KAuO2 (Cmcm), -0.75% biaxial strain in the (001) plane by optPBE-vdW → V/N 19 Å³ per atom; vs expt.: unstrained KAuO2 (Pmmm): volume 15.75 Å³/atom (diffraction)
trigonal ZrNb2ReS8 (P3m1), +1.6% biaxial strain in (0001), no Poisson relaxation by vdW-DF → density of states within about 0.4 eV of the Fermi energy 0.609 states/eV per atom
orthorhombic RhCdIn (Imma) by HSE03 → V/N 21 Å³ per atom
monoclinic Sr2YSbO6 (C2/m) by MACE-MPA-0 (machine-learned potential) → G_VRH 65.21 GPa, Young's modulus (Voigt–Reuss–Hill average) 167.4 GPa, Poisson's ratio (Voigt–Reuss–Hill average) 0.284, isotropic aggregate VP 6.260 km s⁻¹, isotropic aggregate VS 3.441 km s⁻¹, Debye characteristic temperature from elastic data 468.0 K
tetragonal PtCoSi (P4/nmm) by MACE-MPA-0 (machine-learned potential) → V/N 13 Å³ per atom
tetragonal AgCu8 (I4/mmm), +2.4% biaxial strain parallel to (001) by PET-OMAD-S (machine-learned potential) → lowest optical-branch frequency at the BZ center (negative for an imaginary mode) 65.12 cm^-1
chalcopyrite-type BeSiP2 by r2SCAN → V/N 17 Å³ per atom
tetragonal CeOsSi3 (I4mm) by optPBE-vdW (remark: without LO-TO splitting) → highest optical phonon frequency at Γ 402 cm^-1
monoclinic SrAl4O7 (C2/c), uniaxially strained by +2% along [010] by PBEsol → static εr 9
rhombohedral AlScIn2N4 (R-3m) by r2SCAN → lowest optical-branch frequency at the BZ center (negative for an imaginary mode) 95.40 cm^-1, average κL at 300 K 6.430 W/m-K, basal-plane (⊥ c) lattice thermal conductivity at T = 300 K 6.878 W/m-K, c-axis component of the lattice thermal conductivity tensor at 300 K 5.535 W/m-K, average lattice thermal conductivity of the isotopically pure crystal at 300 K 6.434 W/m-K
rhombohedral Cd2Hg3STe4 (R3m) by r2SCAN0 → computed lowest direct band-gap energy E_dir 0.967 eV
Sr2InNbO6 (Fm-3m) by r2SCAN+D3(BJ)-ATM → computed Eg 4.2 eV